Calculated properties

PBEsol run on Sc2NiZn3 intermetallic (#166) finished: basal-plane ρλ = 10.47 10⁻¹⁶ Ω m², ρλ along the c-axis = 11.55 10⁻¹⁶ Ω m², Voigt-Reuss-Hill Poisson ratio ν_VRH = 0.285, aggregate compressional wave velocity V_P = 5.382 km/s, transverse acoustic velocity v_T in polycrystalline form = 2.953 km/s, elastic Debye temperature θ_D = 394.4 K
LC-ωPBE run on lead cadmium selenide Pb3CdSe4 (#166) finished: calculated direct gap E_g,dir = 5.514 eV
AM05 run on Hf2Zr2CN3 (#47) finished: DOS within ~0.2 eV of E_F = 0.297 states/eV per atom
PBEsol0 run on c-TiS2, -1.5% biaxial strain parallel to (110) finished: cell volume per atom = 18.4 Å3/atom [experiment: unstrained TiS2 (C2/m): volume = 39.12 Å³/atom (diffraction)]
r2SCAN+rVV10+SOC run on magnesium thallium iodide MgTlI3 (#11) finished: cell volume per atom = 36.8 Å3/atom
r2SCAN+D3(BJ) run on NaAlPH (#186), under an applied pressure of 7.5 GPa finished: mean clamped-ion dielectric constant = 5.548, orientationally averaged refractive index in the long-wavelength limit = 2.356, birefringence n_∥ − n_⊥ relative to the optic axis = -0.336
PBEsol run on copper hafnium sulfide Cu2HfS3 (#11) (remark: doubtful) finished: average electron effective mass = 0.88 m0
PBEsol run on CaLaPdAu (Amm2) finished: lowest zone-centre optic mode frequency (negative when imaginary) = 71.73 cm^-1, electron-phonon mass enhancement parameter λ = 0.328, electronic MFP λ_e (T = 300 K) = 6.742 nm